PrAu2Si2 (I4/mmm): theory against experiment

Lattice constant a
- calculated, PBEsol: 4.249 Å
- lab: 4.289 Å (1.5 K, neutron powder diffraction)